BaCN<sub>2</sub> (P6<sub>3</sub>/mmc), window: 120 400 by PBEsol -> position of the strongest Raman peak between 120 and 400 cm⁻¹ 178 cm-1, absolute Raman efficiency of the dominant line in the 120–400 cm⁻¹ window 1485.3 10⁻⁹ per cm and steradian, total Raman efficiency S<sub>tot</sub> in the 120–400 cm⁻¹ window without LO lines 1516.9 10⁻⁹ per cm and steradian, peak area of the strongest Raman mode in the 120–400 cm⁻¹ region normalized to the area of the entire spectrum 91 %, ω<sub>max</sub>(Γ) without LO-TO splitting 2145 cm-1; vs lab value: BaCN2 (tetragonal, I4/mcm): highest zone-centre phonon 1960 cm⁻¹ (powder, FT-IR)
MgNa<sub>2</sub>F<sub>4</sub> (Cmmm) by r2SCAN -> net magnetization 0.0 μB per atom
Al<sub>5</sub>AsO<sub>9</sub> (P-3) by r2SCAN+rVV10 -> volume per atom 10 A^3/atom
gamma-PdCl<sub>2</sub> (P2<sub>1</sub>/c), temperature: 300, bands: hse06, doping: 19 by Boltzmann transport with scattering in proportion to the density of states (r2SCAN's bands fitted to HSE06's, with spin-orbit coupling) -> thermoelectric power for 10¹⁹ electrons/cm³ at room temperature in the DOS scattering model -270 μV/K, Seebeck coefficient at room temperature and a hole concentration of 10¹⁹ cm⁻³ (scattering rate proportional to the DOS) 299 μV/K